When Zn2ScNO2 (space group Cmc21) is calculated with PBEsol (remark: without LO-TO splitting), the highest-frequency Γ mode without LO–TO splitting is 605 cm⁻¹.
We ran MACE-MPA-0 (machine-learned potential) on PbTe2 (space group I4/mcm) (remark: without LO-TO splitting) and found that its highest-frequency Γ mode without LO–TO splitting is 138 cm⁻¹.
When ordered ZnS0.5Se0.5 (space group I-42d) ((110) plane strained biaxially by -1%) is calculated with Stillinger-Weber (force field) (remark: without LO-TO splitting), the highest-frequency Γ mode without LO–TO splitting is 449 cm⁻¹.
We ran PBEsol on epsilon1-Cu3Ge ((001) plane strained biaxially by +0.75%) (remark: without LO-TO splitting) and found that its highest-frequency Γ mode without LO–TO splitting is 237 cm⁻¹.
We ran MACE-MPA-0 (machine-learned potential) on Mn2CoSn (space group F-43m) (+2.4% [111] uniaxial strain) (remark: without LO-TO splitting) and found that its highest-frequency Γ mode without LO–TO splitting is 204 cm⁻¹.
When MgCdSi2P4 (space group I-4) is calculated with PBEsol (remark: without LO-TO splitting), the highest-frequency Γ mode without LO–TO splitting is 477 cm⁻¹.
Experiment gives unstrained CuInSe2 (I-42d) a highest zone-centre phonon of 212 cm⁻¹ (unpolarised far-infrared reflectivity). When chalcopyrite CuInSe2 (space group I-42d) (-0.8% [110] uniaxial strain) is calculated with r2SCAN (remark: without LO-TO splitting), the highest-frequency Γ mode without LO–TO splitting is 212 cm⁻¹.
We ran MEAM (force field) on PtCu3 (space group Pm-3m) (+2.4% biaxial strain in the (001) plane) (remark: without LO-TO splitting) and found that its highest-frequency Γ mode without LO–TO splitting is 200 cm⁻¹.
We ran PET-OMAD-S+D3(BJ) (machine-learned potential) on AgHg2GaTe4 (space group I-42m) (+1.2% biaxial strain in the (001) plane) (remark: without LO-TO splitting) and found that its highest-frequency Γ mode without LO–TO splitting is 204 cm⁻¹.
We ran PBEsol on Hf2CSe (space group R-3m) (remark: without LO-TO splitting) and found that its highest-frequency Γ mode without LO–TO splitting is 585 cm⁻¹.
When L10 NiFe (+1.5% [100] uniaxial strain) is calculated with MACE-MPA-0 (machine-learned potential) (remark: without LO-TO splitting), the highest-frequency Γ mode without LO–TO splitting is 247 cm⁻¹.
We ran PET-OMat-S (machine-learned potential) on Ba4CuZn (space group P4/mmm) (remark: without LO-TO splitting) and found that its highest-frequency Γ mode without LO–TO splitting is 98 cm⁻¹.
In the lab, MgO (rocksalt, Fm-3m) shows a highest zone-centre phonon of 396 cm⁻¹ (single crystal, 300 K, infrared spectroscopic ellipsometry). When MgO (space group P63/m) is calculated with r2SCAN (remark: without LO-TO splitting), the highest-frequency Γ mode without LO–TO splitting is 693 cm⁻¹.
We ran PET-OMat-S (machine-learned potential) on Ta2TiWC3 (space group R3m) (remark: without LO-TO splitting) and found that its highest-frequency Γ mode without LO–TO splitting is 676 cm⁻¹.
When beta-SeO2 ((001) plane strained biaxially by +0.8%) is calculated with PET-OMat-S+D3(BJ) (machine-learned potential) (remark: without LO-TO splitting), the highest-frequency Γ mode without LO–TO splitting is 886 cm⁻¹.
We ran BEEF-vdW on Mg2ScSn (space group P4/mmm) (remark: without LO-TO splitting) and found that its highest-frequency Γ mode without LO–TO splitting is 264 cm⁻¹.